First-principles data

r2SCAN gives K2Na2HgAs2 (R-3m) a r2SCAN gap without the coupling of 1.09 eV.
r2SCAN gives Li(NH3)2Br (C2/c) a r2SCAN gap without the coupling of 4.77 eV.
r2SCAN gives Rb2PtUO6 (Fm-3m) a r2SCAN gap without the coupling of 1.37 eV.
r2SCAN predicts that Tl2Au2ThTe4 (C2/m) has a r2SCAN gap without the coupling of 0.74 eV.
r2SCAN gives K2Na(NH2)3 (P42/m) a r2SCAN gap without the coupling of 2.61 eV.
r2SCAN predicts that C7H11N3O (P21/m) has a r2SCAN gap without the coupling of 4.35 eV.
r2SCAN gives Ca4P2Te (I-42d) a r2SCAN gap without the coupling of 2.02 eV.
r2SCAN gives zinc metavanadate (C2/c) a r2SCAN gap without the coupling of 2.47 eV. When ZnV2O6 (C2/m) is measured, the band gap is 2.09 eV (powder, diffuse reflectance).
r2SCAN predicts that picromerite (K2Mg(SO4)2·6H2O) has a r2SCAN gap without the coupling of 5.93 eV.
r2SCAN gives SrLaCuSe3 (Pnma) a r2SCAN gap without the coupling of 1.39 eV.
r2SCAN predicts that KSbB2O6 (Cc) has a r2SCAN gap without the coupling of 3.87 eV.
r2SCAN gives Rb4HI2Cl (P2/m) a r2SCAN gap without the coupling of 4.05 eV.
r2SCAN gives NH4VO3 (Pbcm) a r2SCAN gap without the coupling of 3.49 eV.
r2SCAN gives K2VO2(PO4) (P21/c) a r2SCAN gap without the coupling of 3.74 eV.
r2SCAN gives RuSbP (Pmn21) a r2SCAN gap without the coupling of 0.28 eV.
r2SCAN gives lanthanum(III) fluoride (P63cm) a r2SCAN gap without the coupling of 7.05 eV. In experiments on LaF3 (P-3c1), the band gap is 9.7 eV.